formula; symmetry; case; method; calculated bandgap energy [eV]; experiment
trigonal Ba3SrNb2O9; P-3m1; +3% strain applied along the [11-20] axis; DD-RSH-CAM; 5.58; -
orthorhombic SrCuH3; Cmc21; at 10 gigapascals; HSE; 2.40; -
cubic GeSi5N8; F-43m; at 2 gigapascals; GW (G0W0@r²SCAN); 5.15; -
Sr4Ti3O10; I4/mmm; +1.6% biaxial strain in the (110) plane; revM06; 5.33; Sr4Ti3O10 (I4/mmm): band gap 3.39 eV (film, 49.3 nm, in the basal plane, ellipsometry and reflectivity)
rhombohedral LaAuCo2; R3m; -; PBEsol+DMFT; 0.00; -
orthorhombic Zr2Si3C5; Imm2; fixed Ti2Si3C5 cell; rVV10+SOC; 0.52; -
Sc4La3GaO12; P-1; -; DD-RSH-CAM; 5.71; -
cubic calcium indium oxide (CaIn2O4); Fd-3m; -1.2% isotropic strain within the (001) plane; DD-RSH-CAM; 5.00; unstrained CaIn2O4 (orthorhombic, Pnma): band gap 3.88 eV (powder, diffuse reflectance)
PdRh2Ga3; P4/mmm; -; HSE; 0.00; -
orthorhombic InGa3P4; Amm2; fixed InGa3As4 cell; r²SCAN0; 2.18; -
Ba3Y; Pmm2; -; r²SCAN; 0.00; -
Hf2PdIn; P4/mmm; -; LDA; 0.00; -
stannite Cu2CdSiTe4; -; +1% isotropic strain within the (001) plane; evGW@r²SCAN; 1.10; -
monoclinic MgCu2GeSeTe3; Cm; fixed MgCu2SiSeTe3 cell; r²SCAN; 0.42; -
tetragonal Pt2Pd; I4/mmm; -; HISS; 0.00; -
rhombohedral KMg2BO3Br2; R32; -; DSH; 8.12; -
LaAuZn2Sn; I4mm; on the lattice of SrAuZn2Sn; LAK; 0.00; -
Mg5CdTeS2Se3; Pmm2; -; HSE; 1.09; -
rock-salt barium monoxide; Fm-3m; at 2 gigapascals; HSE; 3.27; BaO (rocksalt, Fm-3m) at ambient pressure: band gap 4.0 eV
CsRbCaCl4; I4mm; +2.4% biaxial strain in the (001) plane, other dimensions held; r²SCANh+SOC; 6.21; -
orthorhombic SiGe; Imm2; at 1 gigapascals; GGA-PBEsol; 0.00; Si0.5Ge0.5 (alloy, amorphous): optical gap 1.45 eV (film, hydrogenated a-Si,Ge:H, about 50 at.% Ge, glow discharge, Tauc plot)
rhombohedral In5Ga2Sb3As4; R3m; -1.2% strain applied along the [0001] axis; GGA-PBEsol; 0.00; -
cubic Ga4Sb3P; P-43m; -; HISS; 0.80; -
monoclinic Ag2PbGeS2Se2; C2; -; PBEsol0; 2.07; -